Crystal	Space group	Case	Theory	Remark	Result	measured
ordered Cd0.5Zn0.5Se	Pmc21, no. 26	-	Stillinger-Weber (force field)	-	lowest optical phonon frequency at Γ (imaginary shown as negative) 69.29 1/cm	-
AuPd	R-3m, no. 166	-1.2% [1-100] uniaxial strain	r²SCAN	-	mean Fermi velocity ⟨vF⟩ 5.334 10⁵ m/s	-
Ni9PtFeMn	Amm2, no. 38	-	PET-OMat-S (machine-learned potential)	-	atomic volume 11.5 Å3/atom	-
CoMnOS	Cm, no. 8	+2% [010] uniaxial strain, lateral dimensions fixed	PBE+D2	-	maximum local spin moment 3.651 μB	-
HfS2	-	sheet, +4% uniaxial strain along a shortest lattice vector, other dimensions held	LDA	-	ionization energy 6.67 eV	-
silica (SiO2)	Pccn, no. 56	-	r²SCAN	-	electron effective mass m* 0.52 m_e	SiO2 (amorphous): electron mass 0.5 m_e (film, tunnelling effective mass, thermally grown thin oxide, Fowler-Nordheim tunnelling)
La4BiSb3	Pm-3m	-2.25% uniaxial strain along [001]	PBE+D3(BJ)	-	energy difference ΔE with respect to the unstrained lattice 7.819 meV atom⁻¹; uniaxial normal stress (compression negative) -3.553 GPa	-
Ti2LaKO6	P4/mmm, no. 123	initial space group Cm	PBEsol	-	lowest optical phonon frequency at Γ (imaginary shown as negative) 40.60 1/cm; orientationally averaged electronic relative permittivity εr,∞ 6.465; directionally averaged long-wavelength refractive index 2.543; birefringence (ne − no) 0.006	-
zinc blende aluminum nitride	-	cell parameters taken from GaN	PBEsol	-	calculated min. direct gap 3.364 eV	AlN (F-43m): smallest direct gap 5.93 eV (film, spectroscopic ellipsometry)
InGaSe2	R3m	-	r2SCAN+D3(BJ)	-	elastic stiffness c33 43.13 GPa; elastic stiffness c44 12.69 GPa; Poisson's ratio (Voigt–Reuss–Hill average) 0.243	-
GeBiGa3Te7	P3m1, no. 156	(0001)-plane biaxial strain: +1.5%	LDA	doubtful: the average over energy may be far from the value at the Fermi level itself, and can even change the other way	D(E) averaged from about 0.4 eV below to about 0.4 eV above EF 0.380 states/eV per atom	-
Sn2CGe	P3m1, no. 156	-	PET-MAD-S 1.6 (machine-learned potential)	-	elastic stiffness c44 31.95 GPa	-
ordered InP0.4As0.6	R3m, no. 160	(11-20)-plane biaxial strain: +1.5%	PBEsol	-	atomic volume 27.6 Å3/atom	-
RhRu2Ag	P3m1	-	SCAN	-	heat of formation 0.16 eV per atom	-
NiCrAs	P-62m, no. 189	(0001) in-plane biaxial strain of -3.6%, no out-of-plane cell relaxation	PBE	-	mean NN distance 2.352 Å; minimum distance from Cr to its nearest neighbors 2.462 Å; d_max from Cr to its first coordination shell 2.811 Å	-
SnTiSi2O8	P3, no. 143	P3 chemical order, 50% hetero-pairs	PBE	-	energy difference ΔE with respect to the P3 arrangement having 25% dissimilar-atom pairs -10.76 meV atom⁻¹	-